First-principles data

compound & symmetry & case & method & remark & result & observed \\
\hline
trigonal MnZn5O6 & P3m1, trigonal & - & HSEsol & - & largest atomic spin magnetic moment 4.505 μB & - \\
TiW3C2N2 & P3m1 & B substituting for C (next to 6 W), 1 in 8 & GGA-PBEsol & - & length of lattice vector a 2.888 Å; length of lattice vector c 11.24 Å; ⟨d_NN⟩ (dopant site, 6-fold coordination) 2.194 Å; change in average atomic volume 0.402 % & - \\
rhombohedral NiFeSb & R3m, rhombohedral & gold atom occupying a nickel lattice site, 1 in 8 & r2SCAN+rVV10 & doubtful & total spin magnetic moment of the cell 0.082 μB; largest atomic spin magnetic moment 3.311 μB & - \\
hexagonal Li2AgP & P6_3/mmc, hexagonal & - & GGA-PBEsol & - & V/N 15.1 Å3/atom & - \\
ZrO2 & P42/nmc & - & HSE & - & computed lowest direct band-gap energy E_dir 5.814 eV & ZrO2 (tetragonal, P42/nmc): smallest direct gap 5.87 eV (film, nanostructure, 5 nm layers in Al2O3 nanolaminate, Al2O3 absorption subtracted, optical transmission and reflection) \\
face-centered cubic Pd & - & (110) surface, 9.7 Å film & MEAM (force field) & - & surface formation energy 1.73 J/m^2 & Pd (fcc, Fm-3m): mean surface energy 2.1 J/m² \\
Ge3Si & Pmn21 & In substituting for Si, 1 in 8 & GGA-PBE & doubtful: it includes the strain energy of another functional's geometry & substitutional energy 0.70 eV & - \\
trigonal Ga3P2As & P3m1, trigonal & (11-20) surface, 5.8 Å film & LDA & doubtful: it includes the strain energy of another functional's geometry & surface formation energy 0.99 J/m^2 & - \\
rhombohedral VTaC2 & R-3m, rhombohedral & (11-20) surface, 9.2 Å film & GGA-PBE & - & D(E) averaged from about 0.2 eV below to about 0.2 eV above E_F 0.472 states/eV per atom & - \\
zinc-blende InSb & F-43m & (110) surface, 9.4 Å film & GGA-PBE & - & computed E_gap 0.71 eV & bulk InSb (zincblende, F-43m): band gap 0.17 eV (300 K) \\
trigonal SnO2 & P3_221, trigonal & (0001) surface, 10.4 Å film & HSE & - & computed lowest direct band-gap energy E_dir 3.390 eV & bulk SnO2 (P42/mnm): band gap 3.5 eV (approximate) \\
KNaH2 & - & (110) film, about 10 Å thick ({100} on the underlying cubic axes) & HSE06@PBE & - & computed E_gap 3.80 eV & - \\
orthorhombic MnCoSi & Pnma, orthorhombic & - & GGA-PBEsol & - & D(E) averaged from about 0.4 eV below to about 0.4 eV above E_F 0.837 states/eV per atom; spin polarization around the Fermi energy -5.65 %; largest atomic spin magnetic moment 2.402 μB & ordered moment 2.6 μB (TiNiSi type, for Mn) \\
GeBi2Te4 & R-3m & - & HSE & - & computed E_gap 0.87 eV & band gap 0.18 eV \\
Cs2AgTaS4 & Fddd & - & r2SCAN+rVV10 & - & computed E_gap 2.80 eV & - \\
skutterudite CoP3 & - & - & GGA-PBE & - & length of lattice vector a 7.718 Å & a = 7.707 Å (skutterudite, 298 K) \\
trigonal ordered In0.5Ga0.5S & P-3m1, trigonal & isolated sheet, 1 layer & rev-vdW-DF2 & doubtful & ionization potential (IP) 6.72 eV & - \\
SnSi2O6 & C2 & Sb substituting for Sn, 1 in 4 & GGA-PBEsol & doubtful & substitutional energy 1.60 eV & - \\
CuPt-ordered Ga0.5Al0.5As & - & (11-20) surface, 6.0 Å film & LDA & - & ionization potential (IP) 5.33 eV & - \\
monoclinic Si2GeN4 & P2_1/m, monoclinic & sulfur atom occupying a nitrogen lattice site (site 2 of 4), 1 in 16 & r²SCAN & doubtful: it includes the strain energy of another functional's geometry & substitutional energy 4.95 eV & - \\
monoclinic Hf3W3C5 & Cm, monoclinic & neutral carbon vacancy (site 2 of 3), 33-atom cell & GGA-PBEsol & - & D(E) averaged from about 0.4 eV below to about 0.4 eV above E_F 0.347 states/eV per atom & - \\
Sn4TeS3Se4 & P3m1 & - & optB86b-vdW & - & direction-averaged hole mass m_h (harmonic mean) 0.632 m₀ & - \\
3R-MoSe2 & - & - & revTPSS & - & computed lowest direct band-gap energy E_dir 1.550 eV & MoSe2 (P63/mmc): smallest direct gap 1.47 eV (single crystal, optical absorption) \\
trigonal Mg3SSe2 & P3m1, trigonal & (11-20) surface, 8.3 Å film & LDA & - & ionization potential (IP) 6.40 eV & - \\